SnNaF$_3$ [R$\bar{3}$, no. 148] was studied in r2SCAN+rVV10, where its ΔE$_f$ equals -2.65 eV/atom. cubic MnSrO$_3$ was studied in r2SCAN+U, where its ΔE$_f$ equals -2.51 eV/atom. Within r²SCAN, Ga$_2$CoFe [Fm$\bar{3}$m, no. 225] (no spin) is found to have a ΔE$_f$ of 0.00 eV/atom. Within r²SCAN, PtZnSi [P4/nmm] is found to have a ΔE$_f$ of -0.49 eV/atom. Within r2SCAN+rVV10, Pd2Ag4Au3 [Cm] is found to have a ΔE$_f$ of -0.09 eV/atom. Lu2Co2I [P-6m2] was studied in r²SCAN, where its ΔE$_f$ equals -0.55 eV/atom. Zn$_3$S$_2$F$_2$ [I$\bar{4}$m2, no. 119] was studied in r²SCAN, where its ΔE$_f$ equals -1.64 eV/atom. Within r²SCAN, ScYGeI [P3m1, no. 156] is found to have a ΔE$_f$ of -0.94 eV/atom. Within r2SCAN+rVV10, NbOCl$_3$ [P$\bar{4}$2$_1$m, no. 113] is found to have a ΔE$_f$ of -1.98 eV/atom. As measured, NbOCl3 (P42/mnm) has a formation enthalpy of -210.5 kcal/mol, or -1.826 eV/atom (298 K). Ru$_2$CsAs$_2$ [I4/mmm, no. 139] was studied in r2SCAN+rVV10, where its ΔE$_f$ equals -0.48 eV/atom. Within r²SCAN, Bi$_3$Pb$_4$Te$_9$ [R$\bar{3}$m, no. 166] is found to have a ΔE$_f$ of -0.34 eV/atom. Within r²SCAN, W$_2$Si$_3$ [I4/mmm, no. 139] is found to have a ΔE$_f$ of -0.05 eV/atom. Within r²SCAN, AlTlS$_2$ [I4/mcm, no. 140] is found to have a ΔE$_f$ of -1.02 eV/atom. Within r2SCAN+rVV10, CaI$_2$ [R$\bar{3}$m, no. 166] is found to have a ΔE$_f$ of -1.85 eV/atom. When CaI2 (P-3m1) is measured, the formation enthalpy is -536.4 kJ/mol (quoted from a thermochemical compilation). Within r²SCAN, zircon-type VErO$_4$ is found to have a ΔE$_f$ of -3.32 eV/atom. Bi$_2$Pd [I4/mmm, no. 139] was studied in r2SCAN+rVV10, where its ΔE$_f$ equals -0.17 eV/atom.